Computed values

SevenNet-0 (machine-learned potential) run on YAsO4 (I41/amd) finished: average volume per atom = 11 Å^3/atom [experiment: volume = 12.40 Å³/atom (diffraction)]
HSE06+D3(BJ) run on Pt1 S6 Ti2 (No. 12), pressure: 6 GPa finished: calculated bandgap energy = 0.3 eV
SOGGA run on Ag1 Au3 O4 (No. 2), ordered P-1 structure with 46% unlike-atom pairs finished: N(E) within ~0.4 eV of EF = 0.270 states/eV per atom
TM run on Sn5Si4C3 (Pm), on the lattice of Ge5Si4C3 finished: N(E) within ~0.4 eV of EF = 0.147 states/eV per atom
DFT-r2SCAN run on Be1 Hg3 S1 Te3 (No. 38) finished: ΔEf = -0.2 eV atom⁻¹
DFT (LDA) run on Mo2ZnN (P63/mmc) finished: average volume per atom = 12 Å^3/atom
GAM run on Ce1 In2 (No. 65) finished: ΔEf = -0.4 eV atom⁻¹
PET-MAD-S 1.6 (machine-learned potential) run on Ge11 Si1 Sn2 (No. 160) finished: ΔEf = 0.1 eV atom⁻¹
r²SCAN+D3(BJ) run on C10H12N4O5Se (P1) finished: average volume per atom = 9 Å^3/atom
PET-MAD-S 1.6 (machine-learned potential) run on Fr1 K1 Na1 Sb1 (No. 164) finished: average volume per atom = 44 Å^3/atom
MS-PBEl run on Fe7 In1 N2 (No. 225) (remark: doubtful: it includes the strain energy of another functional's geometry) finished: ΔEf = 0.1 eV atom⁻¹
TM run on W2TiTe6 (P-6m2) finished: calculated bandgap energy = 0.0 eV
DFT-r2SCAN run on Mo2 Sn1 Te8 Zr1 (No. 10), pressure: 4 GPa finished: calculated bandgap energy = 0.0 eV
mBJ run on ZrTiGe2O8 (I-4), +1.2% biaxial strain in the (001) plane finished: mh* (harmonic average over directions) = 1.148 mₑ
GAM run on Hg1 Se2 Te2 Zn3 (No. 38) (remark: doubtful: it includes the strain energy of another functional's geometry) finished: ΔEf = -0.3 eV atom⁻¹
r²SCAN+D3(BJ) run on As1 Se1 (No. 14), pressure: 6 GPa finished: electron effective mass m* = 0.43 mₑ
DFT-HSE06 run on Al8 Pb1 (No. 139), lattice fixed to that of Al8Ge finished: calculated bandgap energy = 0.0 eV
AM05 run on Mo1 Ti1 V4 (No. 216) finished: average volume per atom = 14 Å^3/atom
DFT-HSE06 run on Cu1 Nb2 Ru6 Ta3 (No. 99) finished: ΔEf = -0.4 eV atom⁻¹
optB88-vdW run on Hg1 Pb1 Se6 Sn4 (No. 10) finished: average volume per atom = 28 Å^3/atom
MACE-MPA-0 (machine-learned potential) run on Nb4 Ta1 (No. 87) finished: lowest zone-centre optic mode frequency (negative when imaginary) = 115.4 cm-1
DFT-r2SCAN run on Al1 Ga1 N2 (No. 156) finished: relative energy E_rel (reference: P-3m1 ordering) = 2.936 meV atom⁻¹
DFT-r2SCAN run on pyrochlore Y2Mo2O7, pressure: 15 GPa finished: net magnetic moment μ = 0.4 μB/atom
rVV10 run on C8H8O2Te2 (No. 2) finished: N(E) within ~0.4 eV of EF = 0.100 states/eV per atom